Nb1 O8 Ta1 Ti2 (Pm, no. 6) by DFT-PBE (remark: doubtful: it includes the strain energy of another functional's geometry) => formation energy -2.79 eV atom⁻¹
Li3Sb (Fm-3m) by DFT-PBE => formation energy -0.64 eV atom⁻¹
α-Ga2O3 by r2SCAN+D4 (remark: doubtful: it includes the strain energy of another functional's geometry) => formation energy -2.11 eV atom⁻¹ [experiment: Ga2O3 (C2/m): formation enthalpy -259.9 kcal/mol (298 K)]
Hf1 P1 (Fm-3m, no. 225) by DFT (LDA) (remark: doubtful: it includes the strain energy of another functional's geometry) => formation energy -1.33 eV atom⁻¹
Ce1 Co2 Si2 (I4/mmm, no. 139) by DFT-PBE (remark: doubtful: it includes the strain energy of another functional's geometry) => formation energy -0.75 eV atom⁻¹
C8 Hf7 Zr1 (P4/mmm, no. 123) by DFT (LDA) (remark: doubtful: it includes the strain energy of another functional's geometry) => formation energy -1.06 eV atom⁻¹
monoclinic CoGe (C2/m, no. 12) by DFT-PBEsol (remark: doubtful: it includes the strain energy of another functional's geometry) => formation energy -0.21 eV atom⁻¹
Mo2 Te8 Ti1 V1 (Pm, no. 6), sheet, 1 layer by DFT (LDA) => formation energy -0.29 eV atom⁻¹
Hf1 O8 Sn1 Zr2 (P-42m, no. 111) by DFT (LDA) (remark: doubtful: it includes the strain energy of another functional's geometry) => formation energy -3.36 eV atom⁻¹
Br1 Cl5 Ni3 (Cm, no. 8) by DFT-PBEsol (remark: doubtful: it includes the strain energy of another functional's geometry) => formation energy -0.64 eV atom⁻¹
Ce2Al2GeSi (Imm2) by PET-OMat-S (machine-learned potential) => formation energy -0.59 eV atom⁻¹
C5 Hf1 Mo2 Ta2 (C2/m, no. 12) by MACE-MPA-0 (machine-learned potential) => formation energy -0.46 eV atom⁻¹
Bi3 Sb1 Te6 (Pm, no. 6) by DFT (r2SCAN) (remark: doubtful: it includes the strain energy of another functional's geometry) => formation energy -0.22 eV atom⁻¹
HfZrN2 (Pm) by PET-OMat-S (machine-learned potential) => formation energy -1.82 eV atom⁻¹
C2 Mg1 (I4/mmm, no. 139) by AM05 (remark: doubtful: it includes the strain energy of another functional's geometry) => formation energy 0.53 eV atom⁻¹ [experiment: C2 Mg1 (P42/mnm): formation enthalpy 0.304 eV/atom (298 K)]
Hf1 O4 Si1 (I4_1md, no. 109) by DFT (r2SCAN) => formation energy -3.14 eV atom⁻¹ [experiment: Hf1 O4 Si1 (hafnon (zircon structure), I41/amd): formation enthalpy -2050.6 kJ/mol (298 K, drop solution calorimetry)]
NiCu9 (P-6m2) by WC (remark: doubtful: it includes the strain energy of another functional's geometry) => formation energy 0.01 eV atom⁻¹
F6 K1 Na1 Ni1 (F-43m, no. 216) by DFT (r2SCAN) => formation energy -2.40 eV atom⁻¹
Ca2 H1 N1 (P-3m1, no. 164) by PET-OMAD-S (machine-learned potential) => formation energy -0.82 eV atom⁻¹
RuCoNi (P21/m) by DFT-PBE (remark: doubtful: it includes the strain energy of another functional's geometry) => formation energy 0.15 eV atom⁻¹
Cd1 Mg5 Se6 (P3m1, no. 156) by DFT (LDA) => formation energy -1.12 eV atom⁻¹
C3 Hf2 N5 Zr6 (C2, no. 5) by PET-MAD-S 1.6 (machine-learned potential) => formation energy -1.70 eV atom⁻¹
S3 Se1 Ti2 (Cm, no. 8) by PET-OMAD-S (machine-learned potential) (remark: doubtful: it includes the strain energy of another functional's geometry) => formation energy -1.17 eV atom⁻¹
NiAl2O4 spinel by DFT-PBEsol => formation energy -2.33 eV atom⁻¹ [experiment: formation enthalpy -1921 kJ/mol (298 K, Kubaschewski's thermochemical tables)]